* InGaNAs in R3m: PET-MAD-S 1.6 (machine-learned potential) bulk modulus B0 89 GPa
* beta-GaSe in P63/mmc: r2SCAN+D4 (remark: without LO-TO splitting) highest Γ-point phonon frequency 310 1/cm [measured: highest zone-centre phonon = 306.4 cm⁻¹ (hexagonal layered (beta), single crystal, Raman scattering)]
* CsCl-type LiAu in Pm-3m, +2.4% shear strain between [001] and [110]: DFT-PBE DOS near EF (about ±0.2 eV) 0.237 states/eV per atom, avg. Fermi velocity vF 11.14 10⁵ m/s, strain energy 1.052 meV per atom, shearing stress 0.947 GPa
* PdNiGe2 in Pmn21, +1.5% biaxial strain in the (001) plane: DFT-PBEsol volume 14.7 Å³/atom